First-principles data

At the evGW0 level, BaSrTi2O6 (BST50) (Fm-3m) (structure from r2SCAN relaxation) shows a theoretical band gap of 3.66 eV. When Ba0.5Sr0.5TiO3 (alloy, Pm-3m) is measured, the optical gap is 3.05 eV (film, spin-coated at 5500 rpm on Si, annealed at 850 C, Tauc plot from reflectance).
At the r²SCAN+U level, Sr2CrO4 (Cmce) shows a theoretical band gap of 0.77 eV. In the lab, Sr2CrO4 (I4/mmm) shows a band gap of 0.3 eV (film, in-plane optical conductivity).
According to hybrid DFT (HSE06), the lithium iron chloride Li3Fe2Cl8 (C2/m) has a theoretical band gap of 0.56 eV.
At the hybrid DFT (HSE06) level, a random substitutional alloy of NixCr1−xO (x = 0.625) (Fm-3m) (remark: The cell didn't keep the structure that is given, since it was strained by 9%, so its values are those of a distorted form) shows a theoretical band gap of 1.15 eV.
According to hybrid DFT (HSE06), CoGeRuO6 (P-31c) has a theoretical band gap of 1.44 eV.
According to GW (G0W0@r²SCAN), HfZr2Ni4Bi4 (I-42m) has a theoretical band gap of 0.61 eV.
At the G0W0@r²SCAN, plus r²SCAN's shift by spin-orbit coupling level, gamma-CuBr (F-43m) (on the r2SCAN structure) shows a theoretical band gap of 2.43 eV. Experimentally, it has a band gap of 3.0 eV (approximate).
According to r²SCAN+U, MoOF2 (I4/m) has a theoretical band gap of 1.54 eV.
According to hybrid DFT (HSE06), the protactinium neptunium sulfide PaNp2S6 (Immm) has a theoretical band gap of 0.94 eV.
According to GW (G0W0@r²SCAN), Ca2LuNbO6 (P21/c) has a theoretical band gap of 5.50 eV.
At the hybrid DFT (HSE06) level, MgIrAsO6 (P-31c) shows a theoretical band gap of 0.83 eV.
According to G0W0@HSE06, RbAg2SbS4 (P3_221) (geometry optimized at the r²SCAN+rVV10 level) has a theoretical band gap of 2.38 eV.